Computed values

DFT (PBEsol) predicts that FeCo2Rh (I-4m2) has an electronic density of states near the Fermi level (within about 0.2 eV) of 1.556 states/eV per atom, a mean Fermi velocity ⟨vF⟩ of 2.289 10⁵ m/s, an electron spin polarization in an energy window around EF of -1.10 % and a largest atomic spin magnetic moment of 2.515 Bohr magnetons.

DFT (PBEsol) predicts that UPt4Sn (F-43m) has a lowest zone-center optical phonon frequency (negative if imaginary) of -51.26 cm^-1.

PET-OMAD-S (machine-learned potential) gives Bi5SiS4 (I4/m) an elastic constant C11 of 83.07 GPa, an elastic constant C12 of 44.60 GPa, an elastic constant C13 of 40.91 GPa, an elastic constant C33 of 94.96 GPa and an elastic constant C44 of -6.70 GPa.

BEEF-vdW gives Pd3Co2In2 (C2/m) an electronic density of states near the Fermi level (within about 0.2 eV) of 0.836 states/eV per atom, an electron spin polarization in an energy window around EF of -52.20 % and a largest atomic spin magnetic moment of 1.688 Bohr magnetons.

r2SCAN meta-GGA gives Ru2Si (Fm-3m) an electronic density of states near the Fermi level (within about 0.2 eV) of 1.054 states/eV per atom and a mean Fermi velocity ⟨vF⟩ of 5.140 10⁵ m/s.

TPSS predicts that SrBi2TiO6 (R3) (remark: doubtful) has an average electron effective mass of 1.88 m0.

DFT (PBEsol) gives Ru2PtMn (Pmmm) a net magnetic moment μ of 0.00 Bohr magnetons per atom.

r2SCAN meta-GGA predicts that Y2SeO6 (I-42m) (-3% (110) biaxial strain) has a computed minimum direct energy gap of 4.351 eV.

DFT (PBEsol) gives In4AlP3Sb2 (Imm2) (in the In4AlAs3Sb2 lattice) a modulus of rigidity (Hill average) of 26.86 GPa, a Young's modulus (Voigt–Reuss–Hill average) of 66.58 GPa, a Voigt-Reuss-Hill Poisson ratio ν_VRH of 0.239, a longitudinal sound velocity vl (polycrystalline) of 4.115 km/s, a vt (polycrystal) of 2.409 km/s and a Debye temperature from elastic constants of 257.3 K.

mBEEF gives Ce2Pd4CuGa3 (P-4m2) (remark: doubtful: it includes the strain energy of another functional's geometry) a heat of formation of -0.81 eV per atom.

r2SCAN meta-GGA predicts that In4AlP4Sb (Imm2) (at a pressure of 2 GPa) has a cell volume per atom of 25.5 Å3/atom.

PET-OMat-S (machine-learned potential) gives MgCu2Zn3Si2 (P3m1) an elastic constant C44 of 8.17 GPa, a Voigt-Reuss-Hill Poisson ratio ν_VRH of 0.415, a longitudinal sound velocity vl (polycrystalline) of 3.963 km/s, a vt (polycrystal) of 1.507 km/s and a Debye temperature from elastic constants of 203.5 K.

PET-OMat-S (machine-learned potential) gives AgFe2GaTe4 (P1) (remark: not the ground state) a bulk modulus B of 39 GPa.

DD-PBE0 gives CdGeCl4 (C2/m) (on the lattice of CdGeBr4) a computed band-gap energy of 4.86 eV.

DFT (PBEsol) predicts that A15 Mo3Al (Pm-3n) (+2.25% biaxial strain in the (111) plane, other dimensions held) has a strain-induced change in total energy of 23.83 meV atom⁻¹ and an average in-plane normal stress (+ tensile, − compressive) of 11.10 GPa.

DFT (PBEsol) gives RhIn2 (Fm-3m) a bulk modulus B of 108 GPa.

r2SCAN meta-GGA gives Sn3Se4 (C2/m) (-1% (001) biaxial strain) a unit-cell parameter a of 15.35 Å, a length of lattice vector b of 3.989 Å, a lattice constant c of 7.067 Å, a crystallographic density Dx of 5.740 g/cm^3, a ⟨dNN⟩ of 2.807 Å and a shortest Se–neighbor distance in the first coordination shell of 2.770 Å.

DFT (PBEsol) gives Y3Fe2Au (P4/mmm) (remark: doubtful: the cell's symmetry or starting geometry may have kept it from a lower structure) an elastic constant C13 of 63.75 GPa, an elastic constant C33 of 131.9 GPa, an elastic constant C44 of 23.13 GPa and a largest atomic spin magnetic moment of 2.180 Bohr magnetons.

HSEsol predicts that Ti6PdSn (P3) (remark: doubtful: it includes the strain energy of another functional's geometry) has an energy relative to the Pm-3 ordering of -16.52 meV atom⁻¹.

r2SCAN meta-GGA predicts that CaNb2S6 (C2/m) has a heat of formation of -1.25 eV per atom.

MACE-MPA-0 (machine-learned potential) gives Ba3ZnP2O (P4/mmm) a lowest zone-center optical phonon frequency (negative if imaginary) of -128.2 cm^-1.

HISS predicts that Fe5Al3 (Cmmm) (remark: doubtful: the cells may be in different spin or electronic states, so their differences needn't come from the stated change) has a net magnetic moment μ of 1.55 Bohr magnetons per atom.

HSE12s predicts that TiFe6Ge4Si2 (P6/mmm) (remark: doubtful: this method may have relaxed the cell to another structure than the given one) has an electronic density of states near the Fermi level (within about 0.4 eV) of 0.254 states/eV per atom and a largest atomic spin magnetic moment of 3.213 Bohr magnetons.

HSE06 hybrid DFT predicts that Sc3CrN4 (P2/c) (on the lattice of Sc3MoN4) has a largest atomic spin magnetic moment of 2.860 Bohr magnetons.

DD-RSH-CAM predicts that CaMn2O8 (P-3m1) has a computed minimum direct energy gap of 4.718 eV.

DFT (PBEsol) predicts that Mg2ZnO3 (I4/mmm) has a cell volume per atom of 9.5 Å3/atom.

r2SCAN+D3(BJ) gives ZrPt2S2Se4 (Cm) (remark: doubtful) a reciprocal of the direction-averaged inverse hole effective mass of 0.937 m0.

DFT-LDA gives a freestanding sheet of PbFI (uniaxial strain of +2% in the sheet plane, transverse to the shortest primitive vector, no Poisson relaxation) a computed band-gap energy of 2.10 eV.

MACE-MPA-0 (machine-learned potential) predicts that AgAlTe2 (Amm2) has a cell volume per atom of 32.2 Å3/atom. Measurements on AgAlTe2 (I-42d) find a volume of 29.31 Å³/atom (diffraction).

r2SCAN meta-GGA predicts that YCuSi (P4/nmm) has a lowest zone-center optical phonon frequency (negative if imaginary) of 106.9 cm^-1.

DFT (PBEsol) gives Pt2VNiGe2 (P-4m2) a cell volume per atom of 14.6 Å3/atom.

r2SCAN meta-GGA gives Ca3Al2O6 (I4/mmm) a reciprocal of the direction-averaged inverse hole effective mass of 1.038 m0.